At the PBEsol level, a (010)-oriented monoclinic CaMnF₆ surface [C2/m, no. 12] (slab thickness = 8.6 Å) shows a maximum atom-resolved spin moment of 2.460 Bohr magnetons. According to PBEsol+SOC, thortveitite-type Mn₂As₂O₇ (remark: not the ground state) has a maximum atom-resolved spin moment of 4.494 Bohr magnetons and a max. abs. orbital moment on a single atom of 0.000 Bohr magnetons. According to r2SCAN, monoclinic Ba₈Sr₄O₁₁N [C2, no. 5] has a maximum atom-resolved spin moment of 0.567 Bohr magnetons. According to HSE06, neutral F at an interstitial site in orthorhombic W₆PCl₁₇ [Imm2, no. 44] (24 atoms/cell) (remark: doubtful: the result may have an error that comes from the set-up or the analysis) has a maximum atom-resolved spin moment of 0.787 Bohr magnetons. At the PBEsol+SOC level, a neutral In vacancy in In2GaAl4P7 [Imm2] (28-atom cell) shows a maximum atom-resolved spin moment of 0.264 Bohr magnetons and a max. abs. orbital moment on a single atom of 0.001 Bohr magnetons. According to HSE06, a (10-10) film of Fe₆Co₅Ni (roughly 10 Å in thickness, a {211} face of the cubic parent, outermost iron substituted with ruthenium) has a maximum atom-resolved spin moment of 3.357 Bohr magnetons. Measurements on MgV2O4 (I41/amd) find an ordered moment of 0.7 μB (for V, neutron diffraction). At the HSEsol level, tetragonal MgV₂O₄ [I4₁/amd, no. 141] shows a maximum atom-resolved spin moment of 1.792 Bohr magnetons. At the MVS level, the neutral Cu vacancy in hexagonal CuF₃ [P6₃22, no. 182] (24 atoms/cell) (remark: doubtful) shows a maximum atom-resolved spin moment of 0.064 Bohr magnetons. At the TASK level, a (100)-oriented tetragonal MnAu₂Ag surface [I4̄m2, no. 119] (slab thickness = 8.0 Å) shows a maximum atom-resolved spin moment of 4.533 Bohr magnetons. According to PBEsol, rhombohedral CrRuFeGe [R3m, no. 160] has a maximum atom-resolved spin moment of 2.027 Bohr magnetons. According to HSE06, trigonal CsMnVCl₆ [P312, no. 149] has a maximum atom-resolved spin moment of 4.568 Bohr magnetons. In the lab, Sr3CaRu2O9 (P21/c) shows an ordered moment of 1.77 μB (for Ru, 1.5 K, neutron powder diffraction). According to PBEsol+SOC, monoclinic Sr₃CaRu₂O₉ [P2₁/c, no. 14] (remark: not the ground state; doubtful: the moment doesn't fit the electron count, so bands are partly filled on this k-mesh) has a maximum atom-resolved spin moment of 1.778 Bohr magnetons and a max. abs. orbital moment on a single atom of 0.035 Bohr magnetons. When NaCrSe2 (R-3m) is measured, the ordered moment is 2.36 μB (for Cr, powder neutron diffraction). According to PBEsol, rhombohedral NaCrSe₂ [R3m, no. 160] has a maximum atom-resolved spin moment of 2.942 Bohr magnetons. According to HSE06, monoclinic HfMo₂CrN₄ [Pm, no. 6] has a maximum atom-resolved spin moment of 2.529 Bohr magnetons. According to PBEsol, vanadium replacing Ge in tetragonal Cu₂ZnGeTe₄ [I4̄2m, no. 121] (site fraction 1/5) has a maximum atom-resolved spin moment of 1.448 Bohr magnetons. At the r2SCAN level, a (100)-oriented monoclinic Fe₃Pt₄Ni₂ surface [C2/m, no. 12] (slab thickness = 7.8 Å) (remark: doubtful: the result may have an error that comes from the set-up or the analysis) shows a maximum atom-resolved spin moment of 3.318 Bohr magnetons.